Computed values

Within rev-vdW-DF2, alpha-stannous selenide is found to have a volume of 27 Å³ per atom. Experiment gives SnSe (Fm-3m) a volume of 27.27 Å³/atom (diffraction).

Within HSE06, an ultrathin sheet of WSeTe is found to have an electron affinity of 3.5 eV.

Within PBEsol, NiPd2PtSi4 in No. 6 (+3.38% shear strain between [001] and [010]) is found to have a density of states within about 0.4 eV of the Fermi level of 0.284 states/eV per atom, an energy relative to the unstrained cell of 4.755 meV/atom and a shear stress of 3.229 GPa.

Within GFN1-xTB (tight binding), ordered Si0.125Ge0.875 in No. 38 is found to have a volume of 24 Å³ per atom.

ordered Sc0.5In0.5N in No. 166 (+2% biaxial strain in the (0001) plane) was studied in PBEsol, where its lowest optical phonon at the zone centre (negative if imaginary) equals 99.15 cm⁻¹.

Within PBE, NiNaSe2 in No. 15 (+2% biaxial strain in the (001) plane) is found to have a density of states within about 0.2 eV of the Fermi level of 0.832 states/eV per atom, an energy relative to the unstrained cell of 2.933 meV/atom and a mean in-plane stress, positive in tension of 0.964 GPa.

SnSi3 in R3m was studied in HSE06, where its calculated band gap equals 0.7 eV.

AlSc2N3 in No. 12 (C2/m order with 39% unlike pairs) was studied in PBE (remark: doubtful: it includes the strain energy of another functional's geometry), where its energy relative to the C2/m order with 44% unlike pairs equals 2.020 meV/atom.

ordered In0.5Ga0.5N in No. 156 was studied in PBE0, where its calculated band gap equals 2.1 eV. As measured, In0.5Ga0.5N (alloy, wurtzite, P63mc) has a band gap of 1.75 eV (film, 295 K, optical absorption).

Within LDA, Ti2ZrBa3O9 in No. 38 is found to have a mean electron mass of 0.66 electron masses.

Ni3Sn-type LaAl3 in P63/mmc was studied in r2SCAN, where its volume equals 22 Å³ per atom.

An ultrathin sheet of WReS2Se2 (on the lattice of NbWS2Se2) was studied in PBEsol, where its mean distance to the nearest neighbour equals 2.428 Å, its height between the outermost atoms equals 3.244 Å and its mean distance from the Re site to its 6 nearest neighbours equals 2.454 Å.

wurtzite InP in P63mc was studied in RPBE+D3, where its calculated band gap equals 0.7 eV. When InP (P63mc) is measured, the band gap is 1.42 eV (nanostructure, 300 K, photoluminescence).

Within PBE, ordered ZnS0.5Se0.5 in No. 156 (-1.5% biaxial strain in the (0001) plane) is found to have a lattice constant a of 3.889 Å, a lattice constant c of 6.540 Å, a density of 4.687 g/cm³, a mean distance to the nearest neighbour of 2.378 Å, a shortest distance from S to its first shell of neighbours of 2.354 Å and a longest distance from S to its first shell of neighbours of 2.372 Å.

Within MACE-MPA-0 (machine-learned potential), corundum divanadium trioxide (remark: doubtful: it relaxed to a cell whose proportions differ from the given one's by over 8%) is found to have a volume of 11 Å³ per atom. Experiment gives it a volume of 9.86 Å³/atom (diffraction).

Within PBE+D3(BJ), ordered BiAsSe1.5Te1.5 in No. 8 is found to have a mean distance from the As site to its first shell of neighbours of 2.734 Å.

CdZnGe4O10 in Amm2 was studied in PBEsol, where its longest distance from Zn to its first shell of neighbours equals 2.297 Å.

GaYO3 in No. 155 was studied in PBEsol, where its bulk modulus equals 173 GPa.

ZnTe in F-43m (+3% biaxial strain in the (001) plane) was studied in MACE-MPA-0 (machine-learned potential), where its lowest optical phonon at the zone centre (negative if imaginary) equals 154.0 cm⁻¹.

Within LDA, TiTaN2 in No. 187 is found to have a density of states within about 0.4 eV of the Fermi level of 0.582 states/eV per atom and a largest spin moment on one atom of 0.000 μB.

Within PET-OMat-S+D3(BJ) (machine-learned potential), AlB3N4 in No. 44 (at 8 GPa) is found to have a volume of 9 Å³ per atom.

Within PBE, Pb3ZrTi2O9 in Pm (+3.6% biaxial strain in the (001) plane) is found to have a hole mass (harmonic mean over directions) of 0.583 m_e.

TiZrPbSrO6 in No. 25 was studied in r2SCAN (remark: doubtful: it includes the strain energy of another functional's geometry), where its energy of formation equals -3.1 eV per atom.

Within PBEsol, Bi2MnCd in No. 129 is found to have a net moment of 0.0 μB per atom.

Within PET-MAD-S 1.6 (machine-learned potential), Ga7P6As in No. 160 is found to have a lowest optical phonon at the zone centre (negative if imaginary) of 41.61 cm⁻¹.

Sr3Ni2O5 in Immm (+2.4% biaxial strain in the (100) plane) was studied in PBE, where its calculated band gap equals 0.0 eV.

Within HSE06@PBE, ordered Ge2.5Si0.5N4 in No. 82 (-1% biaxial strain in the (001) plane) is found to have a calculated smallest direct gap of 3.967 eV.

ordered Hf0.75Zr0.25Se2 in No. 111 was studied in PBEsol, where its energy of formation equals -1.1 eV per atom.

Within r2SCAN, cubic BaZrO3 in Pm-3m is found to have a volume of 15 Å³ per atom. Measurements on it find a volume of 14.73 Å³/atom (diffraction).

Within vdW-DF-cx, WPt3 in I4/mmm (remark: doubtful: it includes the strain energy of another functional's geometry) is found to have an energy of formation of -0.3 eV per atom.

NbSi2 in Fm-3m was studied in MACE-MPA-0 (machine-learned potential), where its energy of formation equals 0.3 eV per atom. Experiment gives NbSi2 (P6222) a formation enthalpy of -0.477 eV/atom (298 K).

Within PBEsol, Sn2InPd in No. 164 (+1.2% biaxial strain in the (10-10) plane) is found to have a lattice constant c of 5.487 Å, a density of 8.033 g/cm³, a mean distance to the nearest neighbour of 2.755 Å, a shortest distance from Pd to its first shell of neighbours of 2.744 Å, a longest distance from Pd to its first shell of neighbours of 2.783 Å and a strain normal to the (10-10) plane of -1.536 %.